At the DFT-PBE level, CuCrS₂ (R3̄m) (-3% uniaxial strain along [0001]) shows a highest spin magnetic moment among all atomic sites of 2.981 μ_B. Experimentally, unstrained CuCrS2 (R3m) has an ordered moment of 2.37 μB (for Cr, by neutron diffraction).
According to DFT-PBEsol, WSiC₂ (P3m1) has an electronic density of states near the Fermi level (within about 0.4 eV) of 0.360 states/eV per atom.
At the DFT-PBE level, TaNbP2 (Pmm2) (+2% uniaxial strain along [010], other dimensions held) (remark: doubtful) shows an electronic density of states near the Fermi level (within about 0.2 eV) of 0.106 states/eV per atom.
According to DFT-PBE, Bi2RuGaO6 (P4/mmm) (at 8 GPa) has an electronic density of states near the Fermi level (within about 0.2 eV) of 0.343 states/eV per atom, a near-EF spin polarization of -16.25 % and a highest spin magnetic moment among all atomic sites of 0.558 μ_B.
At the DFT-PBE level, an ultrathin sheet of BiSbSe₂Te shows an ionization energy of 5.66 eV.
At the DFT-r2SCAN level, GeSiO₄ (C222₁) shows an isotropic shear modulus μ (Hill approximation) of 32.73 GPa and a VRH Young's modulus of 62.72 GPa.
According to DFT-r2SCAN, BaAg₂SnS₄ (I222) (-0.5% biaxial strain in the (001) plane) has a calculated lowest direct band-gap energy E_dir of 1.263 eV.
At the DFT-PBE level, Sc₆InN₇ (R3̄m) (+0.75% uniaxial strain along [11-20]) shows a lattice parameter c of 54.86 Å, a crystallographic density Dx of 4.851 g/cc, a mean NN distance of 2.261 Å, a minimum first-shell coordination distance d_min of Sc of 2.240 Å, a longest Sc bond length in the first coordination shell of 2.281 Å and a mean lateral strain ε_lat of -0.147 %.
According to DFT-r2SCAN, V₂Ga₄O₉ (Pbam) has a calculated lowest unoccupied minus highest occupied band energy on the Brillouin-zone sampling grid (can exceed the band gap, 0 if smaller than 0.1 eV) of 0.74 eV.
According to MACE-MPA-0 (machine-learned potential), Ge₂Sc₂O₅ (P3̄m1) (remark: doubtful: it includes the strain energy of another functional's geometry) has a formation energy from the elements of -2.29 eV per atom.
According to PBE+D3(BJ), GaAlSeS (P3m1) (+1.2% biaxial strain in the (0001) plane) has a softest optical mode frequency at q = 0 (negative if unstable) of 25.21 cm^-1, a mean clamped-ion dielectric constant of 6.712 and a n∞ (orientational average) of 2.591.
At the DFT-r2SCAN level, tetragonal CsO2 (I4/mmm) (remark: doubtful) shows a minimum first-shell coordination distance d_min of O of 1.328 Å and a longest O bond length in the first coordination shell of 1.328 Å.
According to DFT (LDA), Al₃As₂Sb (P3m1) has a me* of 0.09 m_e.
According to DFT (LDA), Pb3SSeTe (P3m1) has an isotropic shear modulus μ (Hill approximation) of 32.29 GPa, a VRH Young's modulus of 81.97 GPa, a stiffness matrix element C11 of 101.1 GPa, a stiffness matrix element C12 of 30.70 GPa and a stiffness matrix element C13 of 46.72 GPa.
At the DFT-PBEsol level, TiZrGe₂O₈ (I4̄m2) (on the lattice of HfZrGe2O8) shows a calculated band gap of 2.63 eV.
At the PBE+U level, Mn4PtO5 (P2/m) shows a unit cell dimension a of 4.958 Å, a b of 5.556 Å, a lattice parameter c of 9.958 Å and an angle β between the conventional lattice vectors a and c of 103.7 °.
According to r²SCAN+D3(BJ), 1T-SnS₂ (-1.6% biaxial strain in the (0001) plane) has a calculated lowest direct band-gap energy E_dir of 2.256 eV. As measured, unstrained SnS2 (CdI2 type, P-3m1) has a smallest direct gap of 2.88 eV (single crystal, forbidden direct transitions, optical absorption).
At the SevenNet-0 (machine-learned potential) level, IrSb₃ (Im3̄) (-0.8% uniaxial strain along [111]) (remark: without LO-TO splitting) shows a highest Γ-point phonon frequency of 177 cm^-1.
At the DFT-PBE level, TiNiSi₂ (P4/mmm) shows an electronic density of states near the Fermi level (within about 0.2 eV) of 0.484 states/eV per atom and an average electron speed at the Fermi level of 4.236 10⁵ m/s.
According to DFT-PBE, MgAl₂As₂ (R3̄m) has a softest optical mode frequency at q = 0 (negative if unstable) of 81.04 cm^-1.
At the PET-OMAD-S (machine-learned potential) level, ScInAlN₃ (P3̄m1) shows a V/N of 10.6 A^3/atom.
At the DFT-PBE level, Cd₄SSe₂Te (Cm) (-3% uniaxial strain along [010]) shows a total energy per atom referenced to zero strain of 3.990 meV atom⁻¹ and a tension-positive uniaxial stress of -1.370 GPa.
According to HSE06@PBE, Zr₂O₃Se (Pmm2) has a calculated band gap of 2.55 eV.
At the PBE+D3 level, NaLaSbI (P4/mmm) shows a V/N of 33.8 A^3/atom.